1. marcasite-type OsSb2: HSE calculated smallest direct gap 1.44 eV
2. SnWO4 [I4_1/a]: r²SCAN calculated smallest direct gap 2.70 eV, calculated band gap including spin-orbit coupling 2.49 eV [measured: SnWO4 (β, cubic, P213): band gap = 2.6 eV]
3. ScGaO3 [R3m]: r²SCAN calculated smallest direct gap 3.73 eV
4. Rb2Ti2O5 [C2/m]: HSE calculated smallest direct gap 5.27 eV, crystallographic density Dx 3.84 g/cm^3, energy above the lowest-energy combination of other phases -17 meV atom⁻¹
5. I-Cu2WS4 [I-42m]: HSE calculated smallest direct gap 2.71 eV
6. AlN [P63/mmc]: HSE calculated smallest direct gap 6.93 eV, crystallographic density Dx 4.11 g/cm^3, energy above the lowest-energy combination of other phases 231 meV atom⁻¹ [measured: AlN (F-43m): smallest direct gap = 5.93 eV (film, spectroscopic ellipsometry); AlN (cph, P63mc): density = 3.27 g/cm³ (from lattice parameter)]
7. ordered Rb0.8K1.2TlCl3 [Immm]: HSE calculated smallest direct gap 4.91 eV, calculated band gap including spin-orbit coupling 4.41 eV
8. Re3Se4Cl [P-1]: HSE calculated smallest direct gap 1.91 eV
9. CsCuThSe3 [Cmcm]: HSE calculated smallest direct gap 2.60 eV
10. PdZrCl6 [C2/m]: HSE06+D3 calculated smallest direct gap 2.80 eV, crystallographic density Dx 3.40 g/cm^3
11. Li2CaF4 [I4/mmm]: r²SCAN calculated smallest direct gap 7.69 eV
12. BiScBr6 [R3]: HSE calculated smallest direct gap 4.29 eV